First-principles data

Ta₂BC (111) surface (Cmcm, orthorhombic) by r²SCAN => work function 4.0 eV
CuPdS₂ (copper palladium sulfide) (P4₂/mmc, tetragonal), (103) facet by r²SCAN => surface energy γ 0.6 J/m²
ZrTa₃C₄ (zirconium tantalum carbide) (R3̄m, rhombohedral) by r²SCAN => compression modulus 311 GPa
Fe₃Ni₁₃ intermetallic (P6̄m2, hexagonal) by r²SCAN => ΔEf -0.1 eV/atom
Mn₃FeGe₂ (manganese iron germanide) (Ibam, orthorhombic) by r2SCAN, harmonic => r2SCAN wavenumber of the lowest Γ-point optical phonon (negative when imaginary) 40 cm-1, highest optical phonon frequency at the Gamma point calculated with r2SCAN without LO/TO splitting 310 cm-1, ω_min at cell-doubling q-points (r2SCAN, negative if imaginary) 16 cm-1, frequency of the leading phonon instability in r²SCAN (negative, 0 if no mode is unstable) 0 cm-1, maximum phonon wavenumber at the r2SCAN level 314 cm-1, phonon DOS centroid (r2SCAN) 178 cm-1
Sr₂YCu₂GaO₇ (Ima2, orthorhombic), double counting: fixed, bands: pbesol, kelvin: 600 by PBEsol+DMFT at 600 K with a fixed double counting, paramagnetic => DMFT spectral gap in the paramagnetic state 0.0 eV, m*/m_DFT from DMFT 2.83, DMFT Sommerfeld coefficient per mole of formula units 13.4 mJ/(mol K²), largest screened local moment along one axis from paramagnetic DMFT 0.34 μ_B, largest DMFT instantaneous local moment m_inst along the spin quantisation axis 0.822 μ_B
Zr₂NiAl₃ intermetallic (R3̄m, rhombohedral) by r²SCAN => ΔEf -0.6 eV/atom
Ca₆MnN₅ (calcium manganese nitride) (P6₃/mcm, hexagonal) by HSE06 => calculated energy gap 2.4 eV
ordered Hf₀.₅Zr₀.₅O₂ (P2₁, monoclinic) by G₀W₀@r2SCAN => calculated smallest vertical QP gap minus fundamental QP gap (G₀W₀ without e–h interaction) 0.19 eV
Th₂NiZnGe₂ (thorium nickel zinc germanide) (Pmm2, orthorhombic), (001) facet by r²SCAN => surface energy γ 1.3 J/m²
Na2Zn2Si2O7 (Ama2), (011) surface by r²SCAN (remark: perhaps lowered by a distortion) => surface energy γ 0.9 J/m²
Co₃Ir₇ intermetallic (C2/m, monoclinic) by r²SCAN => crystallographic density Dx 18.92 g cm⁻³, decomposition energy ΔEd (compound minus competing phases) 41 meV/atom, cohesive energy (E_coh) 6.36 eV/atom, DOS at the Fermi level 1.01 per eV per atom
CsN₂ (cesium nitride) (Immm, orthorhombic) by r²SCAN => rigidity modulus 8 GPa, tensile modulus 21 GPa
KSbO3 (R-3) by the RPA on the volume (on r2SCAN's orbitals) => RPA equilibrium volume 15.23 Å3/atom [expt.: volume 15.11 Å³/atom (diffraction)]
MgAlON (Pca21) by HSE06 => calculated minimum direct band gap 4.33 eV
Ca₂Mn₃O₈ (calcium manganese oxide) (C2/m, monoclinic) by r2SCAN+U => rigidity modulus 65 GPa, tensile modulus 169 GPa
Cu₃VO₆ (copper vanadium oxide) (Cmc2₁, orthorhombic) by r2SCAN+DMFT at 600 K => magnetic-ion contribution to the states at the poorer edge of the DMFT gap (0 if there is no gap or a wide band sets it) 8 %
Tm₆Ni₂Hg intermetallic (Immm, orthorhombic), (011) facet, no spin by r²SCAN => surface energy γ 1.3 J/m²
TiW₃ intermetallic (Fm3̄m, cubic) by r²SCAN => crystallographic density Dx 15.77 g cm⁻³, decomposition energy ΔEd (compound minus competing phases) 35 meV/atom, cohesive energy (E_coh) 7.19 eV/atom, DOS at the Fermi level 0.78 per eV per atom
Cr₅Ga intermetallic (Cmmm, orthorhombic), (131) facet by r²SCAN => work function 4.7 eV
Tm₂NiSn₆ intermetallic (Cmmm, orthorhombic) by r2SCAN+rVV10 => ΔEf -0.5 eV/atom
RbTe₄ (rubidium telluride) (Pbcm, orthorhombic) by diffusion Monte Carlo on cohesion (with LDA's fixed nodes, against r2SCAN+rVV10) => diffusion Monte Carlo correction to the cohesive energy -0.17 eV/atom
CaTaN2 (R-3m) by PBEsol => total magnetic moment per atom 0.0 μB/atom
BaSeF (Cmce, orthorhombic) by diffusion Monte Carlo on cohesion (with LDA's fixed nodes) => DMC cohesive energy 4.66 eV/atom